formula, symmetry, system, theory, result
LiCa2CuSb4, P-4m2, -, r2SCAN+rVV10, density 5.48 g/cm³; cohesive energy 3.32 eV/atom; states at Fermi level 0.443 per eV per atom
Mg3NiPt2Sn3, I-4m2, pH: 7, "a Pourbaix diagram (r2SCAN, with tabulated energies of ions and oxides)", "driving force to decompose in water at pH 7 and 1.23 V 3.92 eV per atom; share of its atoms other than O and H that dissolve or leave as gas at pH 7 and 1.23 V 44 %; volume of the solids with oxygen that it turns into at pH 7 and 1.23 V, over its own 1.0"
MnRhAs (manganese rhodium arsenide), P-62m, -, r2SCAN, "spin polarisation of the current 0.0 %; lowest plasma frequency of any direction 2.30 eV; highest plasma frequency of any direction 2.68 eV; resistivity times mean free path 23.4 10⁻¹⁶ Ω m²; resistivity times mean free path, along the best axis 22.4 10⁻¹⁶ Ω m²; resistivity times mean free path, along the worst axis 25.5 10⁻¹⁶ Ω m²"
ordered Cs0.5Na0.5SnP, P-3m1, -, optB88-vdW, density 4.25 g/cm³; states at Fermi level 0.00 per eV per atom
ScGeTe3, R-3, -, r2SCAN+D4, energy of formation -0.78 eV/atom
Ca3SnO (calcium tin oxide), P63/mmc, -, HSE06, net moment 0.00 μB/atom
Na4H(OH)3, P1, -, r2SCAN+rVV10, net moment 0.00 μB/atom
Rb3Al4SbBr12, I23, -, r2SCAN+rVV10, net moment 0.00 μB/atom